Calculated properties

tin disulfide in I-42d by PBE+D3(BJ) → bulk modulus B_0 20 GPa; vs expt.: SnS2 (berndtite, P-3m1): bulk modulus 29 GPa (single crystal, linear P-V fit to 5 GPa, static compression)
MgNaAs in P4/nmm by PBEsol → calculated energy gap 1.00 eV
Sn2Cu3Ag3 in Pmm2 by MACE-MPA-0 (machine-learned potential) (remark: without LO-TO splitting) → highest Γ-point phonon frequency 163 cm⁻¹
Cd6Se5Te in P3m1 by r2SCAN → calculated energy gap 0.50 eV
Pd2Co5Ni in P3m1, +3% biaxial strain in the (0001) plane by PBE → V/N 12.7 Å^3/atom
WSnNa2O6 in R-3 by mBJ → electron effective mass m* 0.57 m0
Ni4FeYSe8 in F-43m by MACE-MPA-0 (machine-learned potential) → V/N 20.8 Å^3/atom
KCrS2 in R-3m, on the lattice of KTiS2 by PBE → max. atomic spin moment m_s 2.957 μB; vs expt.: unstrained KCrS2 (R-3m): ordered moment 3.04 μB (for Cr, by neutron scattering)
CdLiC12 in P6/mmm by PET-OMAD-S (machine-learned potential) → lowest Γ-point phonon frequency excluding acoustic modes (imaginary reported as negative) -27.59 cm⁻¹
Ti2CaBaO6 in Imm2, -1% biaxial strain in the (001) plane by PBEsol → strain energy E_s 2.947 meV/atom, mean in-plane stress (negative in compression) -3.651 GPa
TaZrCN in P4/mmm by PBEsol → lowest Γ-point phonon frequency excluding acoustic modes (imaginary reported as negative) 178.8 cm⁻¹
Al2GaInO6 in Cm by PBEsol → lowest Γ-point phonon frequency excluding acoustic modes (imaginary reported as negative) 98.03 cm⁻¹
FeMnW2 in P4/mmm by LDA (remark: doubtful: it includes the strain energy of another functional's geometry) → ΔH_f 0.18 eV per atom
Ti3SrBa2O9 in Cmmm, at 5 GPa by PBE → calculated smallest direct gap 1.922 eV
CoW6Mo in P-6m2 by PBEsol → calculated density 17.12 g/cm³, average nearest-neighbor distance 2.705 Å, lattice constant a 5.477 Å, lattice constant c 4.696 Å, average W-site bond length (12 nearest neighbors) 2.785 Å
fluorite magnesium fluoride by SevenNet-0 (machine-learned potential) → lowest Γ-point phonon frequency excluding acoustic modes (imaginary reported as negative) 171.4 cm⁻¹
hafnium silicate in P-421m, at 10 GPa by PW91 → calculated energy gap 3.21 eV; vs expt.: HfSiO4 (amorphous) at ambient pressure: band gap 6.0 eV
ordered Sn0.5Si0.5O2 in C2 by PBE → calculated density 3.106 g/cm³, average nearest-neighbor distance 1.713 Å, lattice constant a 5.316 Å, b-axis lattice constant 9.414 Å, lattice constant c 9.008 Å, average Sn-site bond length (4 nearest neighbors) 1.945 Å
phosphorus pentoxide in Fdd2 by BLYP (remark: doubtful: it includes the strain energy of another functional's geometry) → ΔH_f -1.93 eV per atom; vs expt.: formation enthalpy -3096 kJ/mol for P4O10 (orthorhombic, 298 K)
MgCdZnO3 in P3m1, -1% biaxial strain in the (11-20) plane by PBEsol → V/N 10.6 Å^3/atom
bismuth-IV in Cmce, +0.75% biaxial strain in the (100) plane by PBEsol → DOS within ~0.2 eV of E_F 0.528 states/eV per atom, mean in-plane stress (negative in compression) 0.634 GPa
HfTi3Si8 in Amm2, +2.25% shear strain between [100] and [010] by r2SCAN → average nearest-neighbor distance 2.481 Å, shortest Ti–X distance (X in the first shell) 2.555 Å, longest Ti bond length in the first coordination shell 2.935 Å
Pt3Pd in Pm-3m, +1.2% shear strain between [110] and [001] by EAM (force field) → strain energy E_s 0.550 meV/atom, tangential stress 0.985 GPa
Ba2SbVO6 in Fm-3m by PBE (remark: doubtful) → ΔH_f -2.39 eV per atom
PbSnSSe in Amm2, +1.6% uniaxial strain along [100] by LDA (remark: doubtful) → electron effective mass m* 0.12 m0
GaInO3 in R3c, +1.6% uniaxial strain along [11-20], other dimensions held by PBEsol (remark: without LO-TO splitting) → highest Γ-point phonon frequency 616 cm⁻¹
ZnHgCdS3 in P3m1, +2% biaxial strain in the (0001) plane by PBE → calculated smallest direct gap 0.452 eV
V3Na3O8 in P-3m1 by PBE+U → net magnetic moment μ 0.00 μB/atom
Al4N3F3 in C2, +2% biaxial strain in the (001) plane, other dimensions held by r2SCAN → hole eff. mass (directional harmonic avg.) 2.203 m0, strain energy E_s 8.471 meV/atom, mean in-plane stress (negative in compression) 6.921 GPa
TaTiSiGe in Pmmm, -2% biaxial strain in the (010) plane by PBE → V/N 15.5 Å^3/atom
Co6Mn11Er2C3 in R-3m by PBE → lattice constant a 8.523 Å, lattice constant c 12.35 Å
zinc-blende ZnS, -0.75% uniaxial strain along [111] by HSE06@PBE → calculated energy gap 3.38 eV; vs expt.: unstrained ZnS (sphalerite, F-43m): band gap 3.6 eV (at Γ)